Calculated properties

titanium sesquioxide (Ti2O3) (Ia-3) (with the lattice vectors of Mn2O3) was studied in DFT (r2SCAN), where its bulk modulus equals 227 GPa. Experimentally, unstrained Ti2O3 (R-3c) has a bulk modulus of 208 GPa.

Within DD-PBE0, pyrite-type SiN2 (+2.4% biaxial strain in (001), no Poisson relaxation) is found to have a theoretical smallest direct gap of 7.218 eV.

Within hybrid DFT (HSE06), SnCa2Ba (Cmcm) is found to have a density of states within about 0.2 eV of the Fermi level of 0.214 states/eV per atom, a shear modulus (Hill average) of 15.02 GPa, a Young's modulus (Hill average) of 37.08 GPa, a Poisson's ratio (Hill average) of 0.234, a longitudinal speed of sound in a polycrystal of 3.551 km/s and a transverse speed of sound in a polycrystal of 2.092 km/s.

Within PET-OMat-S (machine-learned potential), Cu2K4PSb (Amm2) is found to have a shear modulus (Hill average) of 10.02 GPa, a Young's modulus (Hill average) of 25.88 GPa, a Poisson's ratio (Hill average) of 0.291, a longitudinal speed of sound in a polycrystal of 3.364 km/s, a transverse speed of sound in a polycrystal of 1.827 km/s and an elastic Debye temperature of 195.0 K.

Within MACE-MPA-0 (machine-learned potential), TiCdCs2O4 (I-4) is found to have a volume of 21 Å³ per atom.

Bi2NiPdLa2 (P-6m2) was studied in DFT (PBEsol), where its bulk modulus equals 79 GPa.

Pd2TiZrSi2 (P-4m2) was studied in DFT (r2SCAN) (remark: doubtful), where its electron effective mass equals 0.88 electron masses.

Al3Ga4As7 (P1) was studied in GFN1-xTB (tight binding), where its shear modulus (Hill average) equals 28.89 GPa, its Young's modulus (Hill average) equals 74.85 GPa, its energy relative to the C2 order with 62% unlike pairs equals 2.108 meV/atom, its Poisson's ratio (Hill average) equals 0.295, its Vickers hardness (empirical estimate) equals 4.363 GPa and its longitudinal speed of sound in a polycrystal equals 4.667 km/s.

VZrHfS6 (P3m1) was studied in rev-vdW-DF2, where its volume equals 20 Å³ per atom.

Within DFT (PBEsol), copper metavanadate (CuV2O6) (P-1) (-2.4% isotropic strain within the (001) plane) is found to have a largest spin moment on one atom of 0.563 μB, an energy relative to the unstrained cell of 5.126 meV/atom and a mean in-plane stress, positive in tension of -2.497 GPa. As measured, unstrained CuV2O6 (triclinic, P-1) has an ordered moment of 0.7 μB (for Cu, 0 K, powder neutron diffraction with NMR extrapolation).

Within HSE06+D3, carbon ditelluride (CTe2) (Pa-3) is found to have a density of 3.724 g/cm³, a mean distance to the nearest neighbour of 1.896 Å and a mean distance from the Te site to its first shell of neighbours of 1.896 Å.

cadmium sulphide (CdS) (R3m) (at a pressure of 4.5 GPa) was studied in r²SCAN+SOC, where its hole mass (harmonic mean over directions) equals 0.418 m_e. In experiments on CdS (phase not stated) at ambient pressure, the hole mass is 0.8 m_e (weighted average).

Within DFT (r2SCAN), SnInCu2 (Pmmn) (input structure: Pmmn, No. 59) is found to have a density of states within about 0.2 eV of the Fermi level of 0.326 states/eV per atom.

IrFeCaGe2 (C2) was studied in PET-OMat-S (machine-learned potential), where its formation energy equals -0.5 eV per atom.

Within GAM, GaIn5N2As4 (Cm) (-1% isotropic strain within the (010) plane) is found to have an energy relative to the unstrained cell of 1.772 meV/atom and a mean in-plane stress, positive in tension of -1.004 GPa.

Within DFT (PBEsol), CrCoRbF6 (P312) is found to have an elastic constant C44 of 10.79 GPa, a largest spin moment on one atom of 2.808 μB, a Poisson's ratio (Hill average) of 0.358, a longitudinal speed of sound in a polycrystal of 3.930 km/s, a transverse speed of sound in a polycrystal of 1.850 km/s and an elastic Debye temperature of 245.4 K.